Computed values

crystal	space group	system	functional	result	lab value
MnV₂S₂Se₂	#12	two-up, one-down spin sequence	MGGAC	magnetic moment per atom 0.2 μB/atom	-
K3Ag2AuAs2	C2/m	+2.4% biaxial strain in the (001) plane	r2SCAN	cell volume per atom 28 A^3/atom	-
strontium osmium iron sulfide SrOsFeS₆	#162	-	PBEsol	cell volume per atom 19 A^3/atom	-
UAsS	#129	-	r2SCAN	cell volume per atom 21 A^3/atom	volume 20.41 Å³/atom (diffraction)